DFT results

* In₃Au₄Zn intermetallic (No. 123): DFT-r2SCAN crystal density 12.98 g/cm³, ⟨dNN⟩ 2.894 angstrom, a 3.204 angstrom, c-axis length 14.93 angstrom, average distance from the In site to its first coordination shell 3.134 angstrom
* Ta2Pd (P4/nmm), at 2 GPa: MS-B86bl mean atomic volume 17 Å^3/atom
* Ti₃Ir₂PtAl₃ intermetallic (No. 189): DFT-PBEsol B0 186 GPa
* TiNiGa (P-62m), +1% biaxial strain in the (10-10) plane: DFT (LDA) theoretical Eg 0.0 eV
* Hf₅Co intermetallic (No. 123): DFT-HSE06 B0 120 GPa
* Zr₃Pt₂LiZn₃ intermetallic (No. 189): PET-OMAD-S (machine-learned potential) mean atomic volume 17 Å^3/atom
* lanthanum gold sulfide La₅AuS₈ (No. 82): DFT-r2SCAN lowest optical phonon frequency at Γ (imaginary shown as negative) -56.82 cm⁻¹, mean clamped-ion dielectric constant 8.099, n∞ (orientational average) 2.846
* Ge₃C (No. 12): DFT-PBEsol mean atomic volume 17 Å^3/atom
* iridium palladium oxide IrPdO₄ (No. 65): PBEsol+SOC electronic DOS in a window of about ±0.4 eV centered on the Fermi energy 0.609 states/eV per atom, highest spin moment of any atom 0.178 μ_B, largest single-atom μ_orb (magnitude) 0.045 μ_B
* vanadium tin oxide VSnO₄ (No. 65): DFT-r2SCAN theoretical Eg 0.6 eV
* TaRu₃RhAl₃ intermetallic (No. 38): DFT-HSE06 (remark: doubtful: it includes the strain energy of another functional's geometry) E_form -1.0 eV per atom
* tantalum niobium nitride TaNb₄N₅ (No. 187): HISS electronic DOS in a window of about ±0.2 eV centered on the Fermi energy 0.023 states/eV per atom
* BaCu2O2 (I41/amd): PET-OMAD-S (machine-learned potential) C44 9.81 GPa, Poisson's ratio (Hill) 0.376, longitudinal acoustic velocity (polycrystalline average) 4.074 km/s, transverse acoustic velocity vT in polycrystalline form 1.814 km/s, θD^el 241.1 K
* magnesium scandium gallium oxide Mg₃ScGaO₆ (No. 160): DFT-PBEsol effective mass of electrons 0.47 m_0
* Cs₂SnCl₂I₂ (No. 139): DFT-r2SCAN effective mass of electrons 0.28 m_0
* CdZn2S3 (I-4m2), -1.5% biaxial strain in the (001) plane: DFT-HSE06 theoretical lowest direct band-gap energy E_dir 2.768 eV
* Cs2Li2SSe (P4mm): RS-DDH theoretical lowest direct band-gap energy E_dir 3.945 eV
* lithium carbide LiC (No. 71): DFT-HSE06 mean atomic volume 12 Å^3/atom; vs lab value: volume 11.99 Å³/atom (diffraction)
* zinc thallium fluoride ZnTlF₆ (No. 2): r2SCAN+D3(BJ) (remark: without LO-TO splitting) ω_max(Γ) 497 cm⁻¹
* spinel magnesium orthogermanate, under uniaxial strain of +1.5% in the [001] direction: vdW-DF2 strain energy per atom 1.354 meV atom⁻¹, longitudinal stress in uniaxial tension (+) or compression (−) 2.849 GPa
* MgTe (magnesium telluride) (No. 136): evGW0@r2SCAN theoretical Eg 4.1 eV; vs lab value: MgTe (F-43m): band gap 3.6 eV
* BaHgAsH (No. 129): PBEsol+D3(BJ) electronic DOS in a window of about ±0.2 eV centered on the Fermi energy 0.125 states/eV per atom
* FeSi2 (Fmmm): DFT-PBEsol mean atomic volume 12 Å^3/atom; vs lab value: FeSi2 (P4/mmm): volume 12.47 Å³/atom (diffraction)
* In₅B₂PSb₆ (No. 160): PET-OMat-S (machine-learned potential) (remark: without LO-TO splitting) ω_max(Γ) 652 cm⁻¹